Simulation summary

## Ruddlesden-Popper Ba2PbO4 (space group I4/mmm)
r2SCAN results
volume: 17.8 Å³ per atom
measured: volume 17.53 Å³/atom (diffraction)

## (0001)-oriented trigonal In2N2NbTi3 surface (space group P3m1, no. 156)
r2SCAN results
r²SCAN adsorption energy of H: -1.30 eV

## cubic Al3As4CdLi (space group P-43m, no. 215), V_Cd[0] defect
r2SCAN results
change in net magnetic moment per vacancy: 1 μ_B

## (22-43)-oriented hexagonal Sn2Zr surface (space group P6222, no. 180)
r2SCAN results
E_vac − EF: 4.02 eV

## tetragonal AgHg2Zr5 (space group P-4m2, no. 115)
r2SCAN results
enthalpy of formation: -0.11 eV atom⁻¹

## trigonal BeSe7TeZn7 (space group P3m1, no. 156)
r2SCAN results
E-modulus: 79 GPa

## monoclinic Ge5KP7 (space group P2/m, no. 10)
r2SCAN+rVV10 results
bulk modulus B0: 34 GPa

## Rb2GdLuO4 (space group P2/m)
PBEsol, at the ground state's structure results
predicted Ce³⁺ 5d level position below the host CBM: 0.16 eV

## (10-12)-oriented trigonal KO6TeV surface (space group P-31c, no. 163)
r2SCAN results
surface formation energy: 0.43 J/m²

## triclinic NNd5Se4 (space group P-1, no. 2)
r2SCAN results
volume: 24.7 Å³ per atom

## trigonal AsKTe2Y2 (space group P-3m1, no. 164)
HSE06 results
calculated smallest direct band-gap energy Eg,dir: 2.04 eV
calculated band gap including spin-orbit coupling: 0.57 eV

## AgReN2 (space group P-6m2)
HSE06 results
calculated smallest direct band-gap energy Eg,dir: 1.80 eV
calculated band gap including spin-orbit coupling: 1.12 eV

## tetragonal Al3IrRe (space group I41/amd, no. 141)
revTPSS results
volume: 13.8 Å³ per atom

## hexagonal Be3V (space group P63/mmc, no. 194)
r2SCAN results
ρ: 3.49 g/cc
energy above the convex hull of competing phases: 120 meV atom⁻¹
E_coh: 4.11 eV atom⁻¹
DOS at the Fermi level: 0.29 per eV per atom

## monoclinic Cs2CuF12Pb4Rb (space group C2/m, no. 12)
PBE0 results
magnetic moment per atom: 0.00 μ_B/atom

## hexagonal Pt2Ru (space group P63/mmc, no. 194)
r2SCAN+rVV10 results
shear modulus G: 106 GPa
E-modulus: 285 GPa

## PbBi2O4 (space group I4/mmm)
r2SCAN+rVV10 results
enthalpy of formation: -1.14 eV atom⁻¹

## TaI3Br (space group C2/m)
HSE06 results
calculated smallest direct band-gap energy Eg,dir: 1.19 eV
calculated band gap including spin-orbit coupling: 1.04 eV
ρ: 5.21 g/cc
energy above the convex hull of competing phases: 49 meV atom⁻¹

## tetragonal N11Y9 (space group P4/mmm, no. 123)
r2SCAN results
enthalpy of formation: -1.70 eV atom⁻¹

## orthorhombic AlCaO4Y (space group Cmc21, no. 36)
HSE06 results
calculated smallest direct band-gap energy Eg,dir: 5.62 eV
calculated band gap including spin-orbit coupling: 5.62 eV
ρ: 4.65 g/cc
energy above the convex hull of competing phases: 36 meV atom⁻¹

## (001)-oriented orthorhombic I2Na2SrTe surface (space group Pmmn, no. 59), against: InP
HSE06, as a correction to r2SCAN+rVV10 results
ionization energy (HSE06): 5.13 eV
EA (HSE06): 1.79 eV

## triclinic ordered Tl4Al2SiTe1.5Se5.5 (space group P1, no. 1)
r2SCAN results
bulk modulus B0: 14 GPa

## monoclinic IrOsSSbSeTe (space group Pc, no. 7)
r2SCAN results
ρ: 10.62 g/cc
energy above the convex hull of competing phases: 92 meV atom⁻¹
E_coh: 4.60 eV atom⁻¹

## (21-31)-oriented rhombohedral Ga3Ni4Si surface (space group R3, no. 146), no spin
r2SCAN results
surface formation energy: 1.53 J/m²